Computed values

r²SCAN+rVV10 predicts that Cd₃Te₂I₂ (space group #115) has a mean atomic volume of 37.5 Å³/atom.

r2SCAN meta-GGA gives Li₂MgCl₄ (space group #7) a mean atomic volume of 24.1 Å³/atom.

r2SCAN meta-GGA gives LuMgF5 (space group C2/c) a mean atomic volume of 13.6 Å³/atom.

When K2HgO2 (I4/mmm) is measured, the volume is 21.42 Å³/atom (diffraction). r2SCAN meta-GGA predicts that K2HgO2 (space group I4/mmm) has a mean atomic volume of 21.2 Å³/atom.

r2SCAN meta-GGA predicts that Li₂TiGe₂B₂O₁₀ (space group #5) has a mean atomic volume of 11.2 Å³/atom.

r2SCAN meta-GGA gives YbInBi (space group #129) a mean atomic volume of 29.1 Å³/atom.

r2SCAN meta-GGA gives Zr3Os (space group P4/mmm) a mean atomic volume of 20.2 Å³/atom.

r2SCAN meta-GGA predicts that CeReN₃ (space group #221) has a mean atomic volume of 12.1 Å³/atom.

r2SCAN meta-GGA gives Cs₂CuAuS₄ (space group #38) a mean atomic volume of 36.9 Å³/atom.

r2SCAN meta-GGA gives MgPd2Zn (space group P4/mmm) a mean atomic volume of 14.8 Å³/atom.

r2SCAN meta-GGA gives Ba2ThPoO6 (space group P21/c) a mean atomic volume of 17.6 Å³/atom.

r2SCAN meta-GGA predicts that Hf2NiP (space group P21/m) has a mean atomic volume of 16.1 Å³/atom.

r²SCAN+rVV10 gives ThBiPo (space group #129) a mean atomic volume of 32.5 Å³/atom.

In the lab, ZrP2O7 (Pbca) shows a volume of 14.01 Å³/atom (diffraction). vdW-DF3-opt2 gives ZrP2O7 (space group R-3) a mean atomic volume of 15.7 Å³/atom.

Experimentally, SnPO3F (P21/c) has a volume of 14.88 Å³/atom (diffraction). GGA-PBEsol predicts that SnPO₃F (space group #1) has a mean atomic volume of 16.8 Å³/atom.

r2SCAN meta-GGA predicts that TaCoP (space group #62) has a mean atomic volume of 12.5 Å³/atom.